compound  symmetry  experiment  method  remark  volume [Å³/atom]
SnGeO4  Cmmm  -  r2SCAN  -  10.7
Ga5As3Sb2  R3m  -  PBE  -  26.2
Cu6SnSi  Pmm2  -  PBE  -  13.4
Cs3TeF  Pm-3m  -  PBE  -  41.4
HfCoNiSi2  I-4m2  -  PBE  -  13.6
In3GaP4  P-43m  -  SCAN  -  24.2
Al3Si  P63/mmc  -  LDA  -  15.3
3C-SiC  F-43m  volume 10.35 Å³/atom (diffraction)  LDA  -  10.1
BaN2  C2/c  volume 18.37 Å³/atom (295 K, diffraction)  PBEsol  -  17.8
HfZr3O8  C222  -  MACE-MPA-0 (machine-learned potential)  -  14.8
LaPdGa3  I-4m2  -  PET-OMat-S (machine-learned potential)  -  20.1
NbO  Pm-3m  volume 12.44 Å³/atom (diffraction)  LDA  -  12.1
demicheleite-(I) (bismuth sulfoiodide)  -  volume 29.62 Å³/atom (diffraction)  MACE-MPA-0+D3(BJ) (machine-learned potential)  -  30.4
HgTe  P3221  HgTe (F-43m): volume 34.01 Å³/atom (diffraction)  PBE  -  34.1
rock-salt sodium chloride  -  volume 22.43 Å³/atom (298 K, diffraction)  PET-MAD-S 1.6 (machine-learned potential)  -  22.0
CuCrS2  R3m  volume 16.35 Å³/atom (diffraction)  PBE  -  16.5
LiSi2N3  Cmc21  -  PET-MAD-S 1.6 (machine-learned potential)  -  9.7
ZnAuGe2  Pmn21  -  PET-OMAD-S (machine-learned potential)  doubtful: it relaxed to a cell whose proportions differ from the given one's by over 8%  17.8
Nb4C5  I4/m  -  PET-OMAD-S (machine-learned potential)  -  11.8
Mg3Zn2O5  C2/m  -  MACE-MPA-0 (machine-learned potential)  -  9.9
HgCdPbSeTe2  Cm  -  PET-MAD-S 1.6 (machine-learned potential)  -  33.9
WMoS3Te  Pmn21  -  MACE-MPA-0+D3(BJ) (machine-learned potential)  -  19.7
Pb3SiGe2Cl18  R32  -  MACE-MPA-0+D3(BJ) (machine-learned potential)  -  31.4
La3Rh3Sn2Sb  Amm2  -  PBEsol  -  22.2
NbTaNa2O6  P4/mmm  -  PBE  -  12.6
AuCu3-type lanthanum tristannide  -  volume 27.34 Å³/atom (diffraction)  rev-vdW-DF2  -  29.0
PtZnGa2Al2  R3m  -  PBEsol  -  17.4
MgZn2-type Al2Hf  -  -  r2SCAN  -  17.0
GeSiO4  C2221  -  r2SCAN  -  14.3
NaCs2SbCl6  P4/mmm  -  PBEsol  -  30.7
SnSi2  P-3m1  -  PBE  -  25.2
Sb3AlGa2P2As4  Cm  -  rev-vdW-DF2  -  24.3